Calculated properties

crystal, space group, system, experimental value, functional, remark, result
V3PtGeSi3, "P4mm, No. 99", -, -, hybrid DFT (HSE06), -, density of states within about 0.2 eV of the Fermi level 0.481 states/eV per atom
TlBr2I, "C2/m, No. 12", -, -, DFT-LDA, -, lowest optical phonon at the zone centre (negative if imaginary) 18.75 cm⁻¹
Co-Ni-Al compound Co2NiAl3, "C2/m, No. 12", -, -, BEEF-vdW, -, volume 12.3 Å³ per atom
CdZn3SeTe3, "R3m, No. 160", at 8 GPa, -, BEEF-vdW, -, calculated smallest direct gap 1.230 eV
TaNbAs2P2, "Cm, No. 8", -, -, DFT (r2SCAN), -, bulk modulus 152 GPa
Ga-Sn compound GaSn, "C2/m, No. 12", -, -, WC, -, density of states within about 0.2 eV of the Fermi level 0.465 states/eV per atom
indium lithium iodide In4LiI5, "R-3m, No. 166", -, -, HISS+SOC, -, calculated band gap 1.52 eV
CsCl-type lithium auride, "Pm-3m, No. 221", 1/1 SL, -, DFT (r2SCAN), -, calculated band gap 0.00 eV
lanthanum aluminum oxide La3AlO, "Pm-3m, No. 221", -, -, TPSS, -, density of states within about 0.4 eV of the Fermi level 0.685 states/eV per atom
Na3HF2, "P-3m1, No. 164", -, -, AFQMC, -, cohesive energy 3.300 eV/atom
Ba2BiNbO6, C2/m, -0.8% uniaxial strain along [001], "Ba2BiNbO6 (double perovskite, R-3): band gap 2.8 eV (film, 300 K, UV-vis-NIR absorption)", revM06, -, calculated band gap 4.98 eV
barium silver antimonide BaAg2Sb4, "Fddd, No. 70", -, -, DFT (PBEsol), -, density 6.792 g/cm³; mean distance to the nearest neighbour 2.809 Å; lattice constant c 23.75 Å; mean distance from the Sb site to its 3 nearest neighbours 2.819 Å
Ta-Pt-Cu compound Ta2PtCu3, "R-3m, No. 166", constrained to the Ta2PtAl3 lattice, -, hybrid DFT (HSE06), -, lowest optical phonon at the zone centre (negative if imaginary) -44.93 cm⁻¹
CaF2-type platinum dialuminide, -, [111] axis strained uniaxially by +1.2%, "unstrained PtAl2 (Fm-3m): band gap 0 eV (a metal, no gap)", DFT (r2SCAN), -, calculated band gap 0.00 eV
SrSn2SbAs, "C2/m, No. 12", -, -, PET-OMAD-S (machine-learned potential), -, bulk modulus 39 GPa
barium thallium tantalum oxide Ba2TlTaO6, "Fm-3m, No. 225", "[001] axis strained by +1.6%, remaining dimensions unchanged", -, r2SCANh, -, "calculated smallest direct gap 3.824 eV; energy relative to the unstrained cell 2.321 meV/atom; uniaxial stress, positive in tension 3.552 GPa"
Ca-Cd compound Ca3Cd, "Pm-3m, No. 221", -, -, hybrid DFT (HSE06), -, lowest optical phonon at the zone centre (negative if imaginary) 64.94 cm⁻¹
Al3P2As, "P3m1, No. 156", -, -, HSE12, -, calculated band gap 2.27 eV
LiO4Cl, "I-42m, No. 121", -, LiO4Cl (Pnma): volume 12.05 Å³/atom (diffraction), DFT-LDA, -, volume 10.6 Å³ per atom
Mg-Rh-Ag compound Mg6RhAg, "I4/mmm, No. 139", -, -, hybrid DFT (HSE06), -, volume 19.3 Å³ per atom
Ga2SeTeS, "Cc, No. 9", -, -, BLYP, doubtful: it includes the strain energy of another functional's geometry, energy of mixing from Ga2SeTe2 and Ga2SeS2 in the Imm2 structure 18.92 meV/atom
lutetium aluminum gallium nitride Lu2AlGaN4, "C2/m, No. 12", -, -, hybrid DFT (HSE06), -, calculated band gap 2.20 eV
MgSbSe2I, "C2/m, No. 12", [100] axis strained uniaxially by -0.8%, -, MACE-MPA-0 (machine-learned potential), -, "energy relative to the unstrained cell 0.192 meV/atom; uniaxial stress, positive in tension -0.261 GPa"
Ti-Ru compound TiRu5, "P-62m, No. 189", -, -, MS0, -, volume 13.8 Å³ per atom